Experimentally, unstrained NbTe2 (phase not stated) has a band gap of 0 eV (metallic, no gap). HSE06+D3(BJ) predicts that 1T-NbTe2 (P-3m1) (-1.5% uniaxial strain along [1-100], other dimensions held) has a calculated bandgap energy of 0.00 eV.
r²SCAN+SOC gives BaCdTiSe4 (P4/nbm) (keeping the BaZnTiSe4 lattice) a calculated bandgap energy of 1.78 eV.
PBEsol predicts that Sr6Ir3Zn2Cd (Cm) has a bulk elastic modulus of 25 GPa.
LDA predicts that Sn3S5Te (Cm) (on the lattice of W3S5Te) has a calculated bandgap energy of 0.00 eV.
PBEsol gives Cs2MgCdBr6 (Fm-3m) a VRH Poisson's ratio of 0.276, a polycrystalline longitudinal sound velocity of 3.264 km s⁻¹, a transverse sound velocity v_t of the polycrystalline aggregate of 1.814 km s⁻¹ and a Debye temperature Θ_D from the average sound velocity of 190.2 K.
PET-OMat-S (machine-learned potential) predicts that CdAg2ZrS4 (I-4) has a G_VRH of 10.04 GPa, a Young's modulus (Voigt–Reuss–Hill average) of 28.30 GPa, an elastic tensor component C11 of 60.45 GPa, an elastic tensor component C12 of 47.12 GPa, an elastic tensor component C13 of 47.82 GPa and an elastic tensor component C33 of 59.95 GPa.
LDA predicts that FeRhCoSi (F-43m) has a net magnetization of 1.15 Bohr magnetons per atom.
PET-OMAD-S+D3(BJ) (machine-learned potential) gives Au2ZnSiS4 (Pmn21) (-2.4% equibiaxial strain in (001)) (remark: without LO-TO splitting) an ω_max(Γ) of 544 cm^-1.
r2SCAN gives germylrubidium (P21/m) (remark: doubtful: two programs disagree under PBEsol) a CBM effective mass of 0.63 m0.
In the lab, unstrained SrCuO2 (Cmcm) shows a highest zone-centre phonon of 580 cm⁻¹ (single crystal, polarized far-infrared reflectivity fit). PET-OMAD-S (machine-learned potential) predicts that tetragonal SrCuO2 (-1.6% equibiaxial strain in (001)) (remark: without LO-TO splitting) has an ω_max(Γ) of 573 cm^-1.
PET-MAD-S 1.6 (machine-learned potential) gives ordered CdS0.25Se0.75 (Pm) an enthalpy of formation of -0.78 eV atom⁻¹.
r2SCAN predicts that CaAlIn5 (P4/mmm) has an enthalpy of formation of -0.20 eV atom⁻¹.
r2SCAN gives ordered Mg0.25Cd0.75Te (Amm2) (remark: without LO-TO splitting) an ω_max(Γ) of 249 cm^-1.
Measurements on Ba2ZnMoO6 (Fm-3m) find a highest zone-centre phonon of 785 cm⁻¹ (powder, Raman). PBEsol predicts that Ba2ZnMoO6 (Fm-3m) (remark: without LO-TO splitting) has an ω_max(Γ) of 777 cm^-1.
BEEF-vdW predicts that SrLiSF (P4/nmm) has a mean atomic volume of 18.2 Å³ per atom.
PBEsol gives HgZnS2 (Pna21) (remark: without LO-TO splitting) an ω_max(Γ) of 322 cm^-1.
LDA gives MoPt2Ag (P4/mmm) a DOS within ~0.2 eV of E_F of 0.533 states/eV per atom and an avg. Fermi velocity v_F of 5.334 10⁵ m/s.
PBEsol gives Ba3CaFe2O9 (P-3m1) (remark: not the ground state) a G_VRH of 74.08 GPa, a Young's modulus (Voigt–Reuss–Hill average) of 185.1 GPa, an elastic tensor component C11 of 234.8 GPa, an elastic tensor component C12 of 82.93 GPa, an elastic tensor component C13 of 72.69 GPa and an elastic tensor component C33 of 189.1 GPa.
LDA gives NaLiCuPS4 (I-4) a mean atomic volume of 18.4 Å³ per atom.
r2SCAN gives CaZn2Se3 (P3m1) a mass per unit volume of 4.283 g/cm3, an average distance from each atom to its closest neighbor of 2.505 Å, a cell length a of 4.149 Å, a cell parameter along the c axis of 10.61 Å and an avg. NN distance at the Ca site (4 neighbors) of 2.764 Å.
r2SCAN gives FrRbAg2Te2 (P-3m1) an enthalpy of formation of -0.76 eV atom⁻¹.
MACE-MPA-0 (machine-learned potential) predicts that Ca2LaO3 (P-3m1) has an enthalpy of formation of -3.00 eV atom⁻¹.
PBEsol predicts that IrCu7 (P4/mmm) has a bulk elastic modulus of 190 GPa.
PBEsol gives MoSiC2 (R3m) a lowest zone-centre optic mode frequency (negative when imaginary) of 135.5 cm^-1.
rVV10 predicts that MoReS3Se (P3m1) has a lowest zone-centre optic mode frequency (negative when imaginary) of 25.36 cm^-1.
PBEsol predicts that CdZn2Se3 (Cc) has a calculated bandgap energy of 0.91 eV.
r2SCAN predicts that Pb3SnSTe3 (R3m) has a hole effective mass m_h* harmonically averaged over directions of 0.126 m0.
PET-OMat-S (machine-learned potential) gives Cs2NaAlBr6 (Fm-3m) a G_VRH of 8.65 GPa, a Young's modulus (Voigt–Reuss–Hill average) of 21.91 GPa, an elastic tensor component C11 of 27.67 GPa, an elastic tensor component C12 of 9.62 GPa, an elastic tensor component C44 of 8.41 GPa and a VRH Poisson's ratio of 0.266.
r²SCAN+D3(BJ) predicts that Hf2NbTe2 (I4/mmm) (remark: without LO-TO splitting) has an ω_max(Γ) of 234 cm^-1.
r²SCAN+D3(BJ) gives LaPtI (P-3m1) a calculated bandgap energy of 1.24 eV.
BLYP gives LaScAg2F8 (I4/mmm) a mean atomic volume of 15.1 Å³ per atom.
revTPSS predicts that Ta2ZrN3 (Ima2) has a DOS within ~0.4 eV of E_F of 0.247 states/eV per atom.